## ScTiAl4 (F-43m, cubic)
HSE results
formation energy from the elements: -0.4 eV per atom

## In2Ga3N5 (I-4m2, tetragonal)
HISS+SOC results
calculated band gap Eg: 2.4 eV
experimental value: In2Ga3N5 (alloy, P63mc): band gap = 2.05 eV (film, optical transmission)